PBE+D3(BJ) predicts that PbGePAs in R3m has a ρ_calc of 5.567 g/cc, a mean distance to the closest neighbouring atom of 2.442 Å, an a of 3.927 Å, a c-axis length of 25.85 Å and an average Ge-site bond length (4 nearest neighbors) of 2.460 Å.
PBEsol predicts that K4HF3 in P4/mmm has a ρ_calc of 2.311 g/cc, a mean distance to the closest neighbouring atom of 2.655 Å, an a of 3.790 Å, a c-axis length of 10.72 Å and an average F-site bond length (6 nearest neighbors) of 2.675 Å.
PBE gives NiAs-type CuSn in P63/mmc a ρ_calc of 7.825 g/cc, a mean distance to the closest neighbouring atom of 2.638 Å, an a of 4.192 Å, a c-axis length of 5.083 Å and an average Cu-site bond length (8 nearest neighbors) of 2.686 Å. In the lab, it shows a = 4.19, c = 5.086 Å (NiAs type).
r2SCAN gives CsCl-type RuAl a ρ_calc of 8.019 g/cc, a mean distance to the closest neighbouring atom of 2.583 Å, an a of 2.982 Å and an average Ru-site bond length (8 nearest neighbors) of 2.583 Å. Experiment gives RuAl (Pm-3m) a density of 7.95 g/cm³ (B2) and a = 2.992 Å (diffraction).
PBEsol gives Mg4As2S in P-6m2 a ρ_calc of 2.550 g/cc, a mean distance to the closest neighbouring atom of 2.500 Å, an a of 4.442 Å, a c-axis length of 10.63 Å and an average S-site bond length (5 nearest neighbors) of 2.553 Å.
PBE predicts that RuSi in Fm-3m has a ρ_calc of 7.359 g/cc, a mean distance to the closest neighbouring atom of 2.442 Å, an a of 4.885 Å and a min. NN distance for Ru of 2.442 Å. As measured, RuSi (cubic) has a density of 8.3 g/cm³ (from unit cell size, the other of two cubic modifications, X-ray powder diffraction).
PBE gives ordered V3Ge0.5Si0.5 in Pm-3 (+0.5% [001] uniaxial strain) a ρ_calc of 6.356 g/cc, a mean distance to the closest neighbouring atom of 2.389 Å, a minimum first-shell coordination distance d_min of V of 2.288 Å, a longest V–neighbour distance in the first coordination sphere of 2.911 Å and an average transverse strain of -0.169 %.
PBEsol predicts that KInSe2 in I-42d has a ρ_calc of 4.079 g/cc, a mean distance to the closest neighbouring atom of 2.746 Å, an a of 7.505 Å, a c-axis length of 9.016 Å and an average K-site bond length (4 nearest neighbors) of 3.235 Å.
PBE+D3(BJ) predicts that CaMgPI in R3m has a ρ_calc of 3.582 g/cc, a mean distance to the closest neighbouring atom of 2.796 Å, an a of 4.107 Å, a c-axis length of 21.16 Å and an average I-site bond length (6 nearest neighbors) of 3.280 Å.
PBEsol predicts that SiC in Cm has a ρ_calc of 3.194 g/cc, a mean distance to the closest neighbouring atom of 1.741 Å, an a of 10.92 Å, a b of 2.785 Å, a c-axis length of 4.517 Å and a β (conventional cell) of 114.4 deg. Measurements on SiC (phase not stated) find a density of 3.2 g/cm³ (fibre).
PBEsol predicts that Sb4O5S5 in P-1 has a ρ_calc of 3.934 g/cc, a mean distance to the closest neighbouring atom of 2.154 Å, an a of 5.167 Å, a b of 5.226 Å, a c-axis length of 11.90 Å and a Sb-site bond distance averaged over the first neighbor shell of 1.945 Å.
PBE gives HfZrS4 in P4/mmm a ρ_calc of 5.440 g/cc, a mean distance to the closest neighbouring atom of 2.696 Å, an a of 4.412 Å, a c-axis length of 6.240 Å and an average S-site bond length (4 nearest neighbors) of 2.702 Å.
LDA gives Nb6C5N in C2/m a ρ_calc of 8.108 g/cc, a mean distance to the closest neighbouring atom of 2.181 Å, an a of 5.416 Å, a b of 9.371 Å, a c-axis length of 5.407 Å and a β (conventional cell) of 109.5 deg.
PBEsol gives half-Heusler IrMnSb in F-43m (-1.2% [001] uniaxial strain) a ρ_calc of 11.21 g/cc, a mean distance to the closest neighbouring atom of 2.609 Å, a minimum first-shell coordination distance d_min of Sb of 2.609 Å, a longest Sb–neighbour distance in the first coordination sphere of 2.609 Å and an average transverse strain of 0.468 %.
PBEsol predicts that LuVO3 in Pm-3m has a ρ_calc of 8.607 g/cc, a mean distance to the closest neighbouring atom of 2.032 Å, an a of 3.753 Å and an average Lu-site bond length (12 nearest neighbors) of 2.654 Å.
PBEsol predicts that antiperovskite La3InN in Pm-3m has a ρ_calc of 6.976 g/cc, a mean distance to the closest neighbouring atom of 2.742 Å, an a of 5.064 Å and an average La-site bond length (2 nearest neighbors) of 2.532 Å. Experiment gives it a density of 6.821 g/cm³ (cubic, calculated from X-ray lattice parameter) and a = 5.129 Å (powder X-ray diffraction).
PBE predicts that La2CdTe4 in I-42d has a ρ_calc of 6.556 g/cc, a mean distance to the closest neighbouring atom of 3.061 Å, an a of 9.486 Å, a c-axis length of 10.14 Å and an average Te-site bond length (4 nearest neighbors) of 3.232 Å.
PBE gives SrMnAsBi in I4/mmm a ρ_calc of 6.634 g/cc, a mean distance to the closest neighbouring atom of 2.917 Å, an a of 4.387 Å, a c-axis length of 22.19 Å and an average Sr-site bond length (12 nearest neighbors) of 3.494 Å.
PBEsol gives ZnMnTe2 in Cm a ρ_calc of 5.487 g/cc, a mean distance to the closest neighbouring atom of 2.626 Å, an a of 7.354 Å, a b of 4.330 Å, a c-axis length of 7.541 Å and a β (conventional cell) of 108.8 deg.
PBEsol gives In4AlP2Sb3 in R3m a ρ_calc of 5.113 g/cc, a mean distance to the closest neighbouring atom of 2.647 Å, an a of 4.365 Å, a c-axis length of 53.94 Å and an average P-site bond length (4 nearest neighbors) of 2.593 Å.
PBE gives Co2RuSi6 in Immm a ρ_calc of 5.263 g/cc, a mean distance to the closest neighbouring atom of 2.339 Å, an a of 3.811 Å, a b of 5.647 Å, a c-axis length of 11.36 Å and an average Ru-site bond length (8 nearest neighbors) of 2.453 Å.
rVV10 predicts that SnMoTe4 in P-6m2 has a ρ_calc of 6.795 g/cc, a mean distance to the closest neighbouring atom of 2.965 Å, an a of 3.677 Å, a c-axis length of 15.13 Å and an average Te-site bond length (3 nearest neighbors) of 2.965 Å.
rev-vdW-DF2 predicts that WNbP2Cl2 in P-6m2 has a ρ_calc of 6.351 g/cc, a mean distance to the closest neighbouring atom of 2.565 Å, an a of 3.018 Å, a c-axis length of 13.57 Å and an average Nb-site bond length (6 nearest neighbors) of 2.593 Å.
LDA gives SrCaZrTiO6 in P-421m a ρ_calc of 5.029 g/cc, a mean distance to the closest neighbouring atom of 2.068 Å, an a of 5.480 Å and a c-axis length of 7.977 Å.